W3Ag (P2/m) | PBE (remark: without LO-TO splitting) | highest Γ-point phonon frequency 201 cm⁻¹
TiPtPd2Si4 (Pm) | PET-OMAD-S (machine-learned potential) (remark: without LO-TO splitting) | highest Γ-point phonon frequency 403 cm⁻¹
skutterudite NiSb3, keeping the RhSb3 lattice | r2SCAN (remark: without LO-TO splitting) | highest Γ-point phonon frequency 199 cm⁻¹
Pb2SnSeTe2 (P-3m1) | PET-OMat-S (machine-learned potential) (remark: without LO-TO splitting) | highest Γ-point phonon frequency 134 cm⁻¹
triiron silicide (Fe3Si) (Fm-3m), keeping the Fe3Al lattice | PBEsol (remark: without LO-TO splitting) | highest Γ-point phonon frequency 304 cm⁻¹
lead(II) carbonate (PbCO3) (R3m) | r2SCAN (remark: without LO-TO splitting) | highest Γ-point phonon frequency 1381 cm⁻¹ [measured: PbCO3 (Pnma): highest zone-centre phonon = 1477 cm⁻¹ (298 K, Raman spectroscopy)]
InSbSeTe2, sheet, keeping the BiSbSeTe2 lattice | PBEsol (remark: without LO-TO splitting) | highest Γ-point phonon frequency 176 cm⁻¹
Li2LuInO4 (I-4m2) | r2SCAN (remark: without LO-TO splitting) | highest Γ-point phonon frequency 540 cm⁻¹
w-BN (P63mc), -1% biaxial strain in the (10-10) plane | PET-OMAD-S (machine-learned potential) (remark: without LO-TO splitting) | highest Γ-point phonon frequency 1144 cm⁻¹ [measured: unstrained BN (hexagonal, AA' stacking, P63/mmc): highest zone-centre phonon = 1366 cm⁻¹ (Raman spectroscopy)]
Ga2TeSe, sheet, uniaxial strain εyy = -1%, y in-plane and ⊥ shortest lattice vector | r2SCAN (remark: without LO-TO splitting) | highest Γ-point phonon frequency 293 cm⁻¹
Li4CaN2 (I41/amd) | MACE-MPA-0 (machine-learned potential) (remark: without LO-TO splitting) | highest Γ-point phonon frequency 764 cm⁻¹
Li2PdCd (Fm-3m), keeping the Li2PdAg lattice | LDA (remark: without LO-TO splitting) | highest Γ-point phonon frequency 468 cm⁻¹
hcp elemental cadmium (P63/mmc), (0001)-plane biaxial strain: +2% | r2SCAN (remark: without LO-TO splitting) | highest Γ-point phonon frequency 98 cm⁻¹
CoAgZn2 (P4/mmm), (001)-plane biaxial strain: +1% | PET-MAD-S 1.6 (machine-learned potential) (remark: without LO-TO splitting) | highest Γ-point phonon frequency 236 cm⁻¹
stannous sulfide (SnS), sheet, keeping the SnSe lattice | LDA (remark: without LO-TO splitting) | highest Γ-point phonon frequency 308 cm⁻¹
TiCu (P-6m2) | EAM (force field) (remark: doubtful: it relaxed to a cell whose proportions differ from the given one's by over 8%; without LO-TO splitting) | highest Γ-point phonon frequency 282 cm⁻¹